Computed values

When AlB2-type ScB2 (space group P6/mmm) is calculated with MACE-MPA-0 (machine-learned potential), the formation energy is -0.9 eV/atom. Experimentally, it has a formation enthalpy of -307 kJ/mol (298 K, solute-solvent drop calorimetry).
We ran PET-MAD-S 1.6 (machine-learned potential) on ZnCdMg2S4 (space group Cm, #8) and found that its shear modulus (Hill average) is 21.29 GPa, its Young's modulus (Hill average) is 57.36 GPa, its Poisson's ratio (Hill average) is 0.347, its longitudinal speed of sound in a polycrystal is 5.274 km/s, its transverse speed of sound in a polycrystal is 2.553 km/s and its elastic Debye temperature is 302.4 K.